DFT-PBE run on PbZnTe2 (R-3m) finished: c13 = 33.92 GPa, c33 = 73.41 GPa, c44 = 20.72 GPa, isotropic Poisson ratio (VRH) = 0.335, isotropic aggregate VP = 3.037 km s⁻¹, polycrystalline shear wave velocity = 1.513 km s⁻¹
DFT-r2SCAN run on ordered ZnSe₀.₅Te₀.₅ (R3m) finished: energy relative to the P4̄m2 phase = 5.15 meV per atom
DFT-r2SCAN run on ThPt₂Si₂ (P4/nmm), (001) biaxial strain, ε = -3% (remark: without LO-TO splitting) finished: highest phonon wavenumber at q = 0 (without LO–TO splitting) = 379 cm⁻¹
DFT-PBE run on Ta₃IrO₈ (P2/m) finished: mean Ir-site bond distance (CN = 6) = 2.058 angstrom
SevenNet-l3i5 (machine-learned potential) run on SrCdZnAs₂ (P3m1), (0001) biaxial strain, ε = +3% (remark: without LO-TO splitting) finished: highest phonon wavenumber at q = 0 (without LO–TO splitting) = 161 cm⁻¹
WC run on TaNbN2 (C2), -2.4% uniaxial strain along [100] finished: hole effective mass mh* harmonically averaged over directions = 0.767 m_e
SevenNet-0 (machine-learned potential) run on BaPbSn₂O₆ (I4̄2m), (001) biaxial strain, ε = +3% finished: strain energy Es = 19.49 meV per atom, direction-averaged in-plane stress σip (positive for tension) = 6.910 GPa
DFT-PBE run on NdFeSn (Amm2) finished: unit cell dimension a = 9.482 angstrom, lattice parameter b = 5.848 angstrom, c lattice constant = 9.651 angstrom
DFT-PBEsol run on WRu₂Al (Fm3̄m) (remark: without LO-TO splitting) finished: highest phonon wavenumber at q = 0 (without LO–TO splitting) = 315 cm⁻¹
DFT-PBEsol run on Mn₆ZnGeC₂ (P4/mmm) finished: enthalpy of formation = -0.12 eV/atom
PET-OMat-S (machine-learned potential) run on W2NiPt (Pmm2) finished: lowest zone-centre optic mode frequency (negative when imaginary) = 73.22 cm⁻¹
WC run on SnSi3O8 (P2/m) finished: calculated minimum vertical band gap = 2.696 eV
MACE-MPA-0 (machine-learned potential) run on CdZnSn2O6 (R3), R3 order with 100% unlike pairs finished: cell volume per atom = 12.3 Å^3/atom
DFT-PBE run on PbSi5 (P2/m) finished: average DOS within approximately ±0.4 eV of the Fermi level = 0.096 states/eV per atom
GFN1-xTB (tight binding) run on HfGeSi4N8 (R3m) finished: cell volume per atom = 9.7 Å^3/atom
DFT-HSE06 run on TiO₂ (P4₂/nmc) finished: calculated band-gap energy = 3.97 eV [expt.: TiO2 (phase not stated): band gap = 3.2 eV (bulk)]
DFT-r2SCAN run on Cd₂CrO₄ (Pbam) finished: largest atomic spin magnetic moment = 2.140 μ_B
DFT-PBEsol run on MgH2 (Fm-3m) finished: cell volume per atom = 8.8 Å^3/atom [expt.: MgH2 (P42/mnm): volume = 10.27 Å³/atom (diffraction)]
DFT-PBE run on Co₂NiMn (I4/mmm), cell parameters taken from Co₂NiAl finished: mean nearest-neighbor separation = 2.505 angstrom, mean Mn-site bond distance (CN = 12) = 2.529 angstrom
HSE06@PBE run on ordered Al₀.₂₅Ga₀.₇₅BNP (P6̄m2), +3% biaxial (0001) strain at constant perpendicular cell length (remark: doubtful: the k-points may have missed a band edge, or a crossing of bands) finished: calculated minimum vertical band gap = 0.915 eV
WC run on chalcopyrite MgSnAs2 (I-42d) finished: Debye temperature from elastic constants = 240.3 K
DFT-PBE run on cubic SrNbO₃, (001) biaxial strain, ε = +0.5% finished: ρ = 5.624 g cm⁻³, mean nearest-neighbor separation = 2.201 angstrom, minimum first-shell distance around Sr = 2.875 angstrom, maximum first-shell bond length around strontium = 2.886 angstrom, strain along the (001) plane normal = -0.313 %
DFT-r2SCAN run on ZrTi₃NbN₅ (I4mm), (001) biaxial strain, ε = +3% finished: average DOS within approximately ±0.2 eV of the Fermi level = 0.459 states/eV per atom, strain energy Es = 33.94 meV per atom, direction-averaged in-plane stress σip (positive for tension) = 16.36 GPa
DFT-r2SCAN run on ordered CuIn₀.₅Ga₀.₅S₂ (I4̄) finished: ρ = 4.594 g cm⁻³, mean nearest-neighbor separation = 2.323 angstrom, unit cell dimension a = 5.416 angstrom, c lattice constant = 10.84 angstrom, mean S-site bond distance (CN = 4) = 2.348 angstrom